| Formula | Symmetry | System | Functional | Remark | Result | experiment |
|---|---|---|---|---|---|---|
| rhombohedral Sb | R-3m | - | PBE+D3 | - | cell volume per atom 31.4 A^3/atom | volume 30.21 Å³/atom (299 K, diffraction) |
| La2CoNi | R3m | at 2 GPa | rev-vdW-DF2 | - | density of states N(E) averaged over approximately EF ± 0.2 eV 1.103 states/eV per atom | - |
| hexagonal LiCNS | P63mc, #186 | - | DFT (PBE) | - | wavenumber of the lowest-lying optical phonon at the Brillouin zone centre (negative if imaginary) 30.61 1/cm | - |
| inverse trirutile Fe2TeO6 | - | ferromagnetically ordered | HSE06 hybrid DFT | - | magnetization M 0.22 μB per atom | - |
| trigonal TaSiC2 | P3m1, #156 | (0001) plane strained biaxially by +2.4% | AM05 | - | density of states N(E) averaged over approximately EF ± 0.4 eV 0.275 states/eV per atom | - |
| rhombohedral ordered Sn0.125Si0.875C | R3m, #160 | (0001) plane strained biaxially by +2% | DFT (PBE) | - | cell volume per atom 11.6 A^3/atom | - |
| rock-salt LaS | Fm-3m | +2% biaxial strain in the (001) plane, other dimensions held | PET-OMat-S (machine-learned potential) | without LO-TO splitting | top zone-centre optical mode 249 1/cm | - |
| orthorhombic TiZrPbCaO6 | Pmm2, #25 | - | DFT (PBE) | - | hole effective mass mh* harmonically averaged over directions 0.525 m_e | - |